Calculated properties

When strontium magnesium niobate (Sr3MgNb2O9) (space group P-3m1) (+1% [11-20] uniaxial strain) is calculated with SevenNet-l3i5 (machine-learned potential), the volume is 13.4 Å³/atom.

When γ-titanium monoaluminide (space group P4/mmm) (+2% [100] uniaxial strain) is calculated with EAM (force field), the volume is 16.9 Å³/atom.

We ran GGA-PBE on PbPt (space group P63/mmc) and found that its volume is 23.2 Å³/atom. Experimentally, PbPt (P63/mmc) has a volume of 21.49 Å³/atom (diffraction).

We ran GGA-PBEsol on yttrium orthoniobate (YNbO4) (space group P2/c) and found that its volume is 12.0 Å³/atom. Experimentally, YNbO4 (C2/c) has a volume of 12.36 Å³/atom (diffraction).

We ran MACE-MPA-0 (machine-learned potential) on CdZn3SeTe3 (space group P3m1) and found that its volume is 30.0 Å³/atom.

We ran GGA-PBE on Ga2In3P3As2 (space group R3m) (P = 3 GPa) and found that its volume is 24.5 Å³/atom.

When CrNbO4 (space group Cmcm) is calculated with SevenNet-0 (machine-learned potential), the volume is 13.3 Å³/atom.

We ran DFT-LDA on cubic PbHfO3 (space group Pm-3m) and found that its volume is 13.6 Å³/atom. In experiments on PbHfO3 (Pbam), the volume is 14.12 Å³/atom (diffraction).

We ran RPBE on InBiF4 (space group Cmmm) and found that its volume is 22.5 Å³/atom.

We ran GGA-PBEsol on wurtzite aluminium antimonide and found that its volume is 29.6 Å³/atom. When AlSb (F-43m) is measured, the volume is 28.86 Å³/atom (diffraction).

We ran optB88-vdW on MoSnS4 (space group Cm) and found that its volume is 21.5 Å³/atom.

When hcp Co (space group P63/mmc) is calculated with EAM (force field), the volume is 11.1 Å³/atom. In experiments on Co (P63/mmc), the volume is 11.08 Å³/atom (diffraction).

We ran GFN1-xTB (tight binding) on TiZrSe4 (space group I-4m2) and found that its volume is 23.3 Å³/atom. In experiments on TiZrSe4 (P2/m), the volume is 23.13 Å³/atom (diffraction).

We ran GGA-PBE on In4Al2P3Sb3 (space group Cm) (+2.4% uniaxial strain along [100]) and found that its volume is 29.2 Å³/atom.

We ran r²SCAN on SrPbTi2O6 (space group P4/mmm) (-1% biaxial strain in the (001) plane) and found that its volume is 12.0 Å³/atom.

When CuAl2 (space group P-3m1) (under biaxial strain of -2% in the (0001) plane) is calculated with GGA-PBEsol, the volume is 13.9 Å³/atom. Measurements on unstrained CuAl2 (I4/mcm) find a volume of 14.96 Å³/atom (diffraction).

We ran rigid-ion Morse (force field) on ZrO2 (space group Pca21) (-2% biaxial strain in the (001) plane) and found that its volume is 11.1 Å³/atom. Measurements on unstrained ZrO2 (Pca21) find a volume of 11.28 Å³/atom (diffraction).

We ran PET-MAD-S 1.6+D3(BJ) (machine-learned potential) on ZrHfS2Se2 (space group P3m1) (under biaxial strain of -1.2% in the (0001) plane) and found that its volume is 23.5 Å³/atom.

When 2H-WSSe is calculated with GFN1-xTB (tight binding), the volume is 17.8 Å³/atom.

We ran PET-OMat-S (machine-learned potential) on NbVC2 (space group P-6m2) (P = 15 GPa) and found that its volume is 10.0 Å³/atom.

We ran r²SCAN on Ge4S2SeTe (space group I-4m2) and found that its volume is 22.2 Å³/atom.

We ran r²SCAN on TaAlCSi (space group R3m) and found that its volume is 13.1 Å³/atom.

When high-temperature clinoenstatite (MgSiO3) (space group C2/c) (-2% uniaxial strain along [001]) is calculated with GGA-PBE, the volume is 11.1 Å³/atom. As measured, unstrained MgSiO3 (Pbca) has a volume of 10.39 Å³/atom (diffraction).

We ran r2SCAN+D4 on CdCsSb (space group P4/nmm) and found that its volume is 36.5 Å³/atom.